hcp Co [P63/mmc] by PBEsol → electronic density of states near the Fermi level (within about 0.2 eV) 0.887 states/eV per atom, spin polarization near the Fermi level -64.59 %, maximum site-projected spin moment 1.634 Bohr magnetons; vs measured: ordered moment = 1.71 μB (powder, for Co)
Ga2NP [P3m1], +2.4% axial strain along [0001] at fixed cross-section by r²SCAN+SOC → electronic density of states near the Fermi level (within about 0.2 eV) 0.072 states/eV per atom